DFT results

At the PBE+D3 level, the (11-20) face of GeSiCSn (space group R3m) (7.5 Å film) shows an electron affinity of 4.3 eV.

According to DFT-PBEsol, silver subfluoride (Ag2F) (space group P-3m1) has a lattice constant a of 2.947 Å and a lattice constant c of 5.740 Å. Experimentally, it has a = 3, c = 5.73 Å (CdI2 type).

According to PBE+D3(BJ), HfVSe4 (space group P2/m) has a lattice constant a of 5.927 Å, a lattice constant b of 3.535 Å, a lattice constant c of 6.145 Å, a density of 7.033 g/cm³, a mean distance to the nearest neighbour of 2.552 Å and a β of the conventional cell of 90.11 °.

At the DFT-PBEsol level, Ga4Al2As5Sb (space group Pm) shows a lattice constant a of 7.034 Å, a lattice constant b of 4.062 Å and a lattice constant c of 9.955 Å.

According to DFT-PBEsol, the (0 1 0) face of GeSi2N4 (space group P21/m) (7.4 Å film) has a mean distance to the nearest neighbour of 1.708 Å, a distance between the film's outermost nuclei of 6.520 Å and a shortest distance between two atoms of 1.610 Å.

At the PBEsol+D3(BJ) level, a neutral P self-interstitial in GaAl2PAs2 (space group P3m1) (24-atom cell) (remark: doubtful: the moment doesn't fit the electron count, so bands are partly filled on this k-mesh) shows a net spin moment of the cell of 0.556 μB and a largest spin moment on one atom of 0.066 μB.

At the DFT-r2SCAN level, half-Heusler HfNiSn shows a lattice constant a of 6.069 Å, a density of 10.57 g/cm³, a mean distance to the nearest neighbour of 2.628 Å and a shortest distance between two atoms of 2.628 Å. When it is measured, a = 6.084 Å (diffraction) and the density is 10.5 g/cm³ (AgAsMg type, powder, X-ray density).

At the DFT-r2SCAN level, the (11-20) surface of Mg3SSeTe (space group P3m1) (10.6 Å film) shows an ionization energy of 5.8 eV.

According to HSE03, a sheet of Cr3CoS4Br4 has a largest spin moment on one atom of 3.111 μB.

According to DFT-PBEsol, Ga replacing Cd (site 1 of 3) in CdZnO2 (space group Cm) (16.7% Ga) has a lattice constant a of 12.22 Å, a lattice constant b of 3.378 Å, a lattice constant c of 8.122 Å, a mean distance from the doped site to its 4 nearest neighbours of 1.881 Å and a change in volume per atom of -2.677 %.

According to DFT-PBE, the (0 1 0) face of SnGe2N4 (space group P21/m) (4.8 Å film) has a mean distance to the nearest neighbour of 1.858 Å, a distance between the film's outermost nuclei of 3.960 Å and a shortest distance between two atoms of 1.762 Å.

According to DFT-PBE, the (0 0 1) face of rock-salt InAs (space group Fm-3m) (14.4 Å film) has a mean distance to the nearest neighbour of 2.829 Å, a distance between the film's outermost nuclei of 11.66 Å and a shortest distance between two atoms of 2.764 Å.

According to DFT-PBE, the (1 1 0) face of RhPtPb4 (space group Cmme) (7.6 Å film) has a work function of 3.9 eV.

According to LDA+U, the (0 1 0) face of HfTiO4 (space group P21/m) (7.3 Å film) has a computed smallest direct gap of 3.667 eV.

According to PBEsol+D3, a sheet of LiO4I (space group I41/a) (5 layers) has an ionization energy of 8.0 eV.

At the DFT-PBEsol level, Cd4SnSiO8 (space group P2/m) shows a volume of 12 Å³/atom.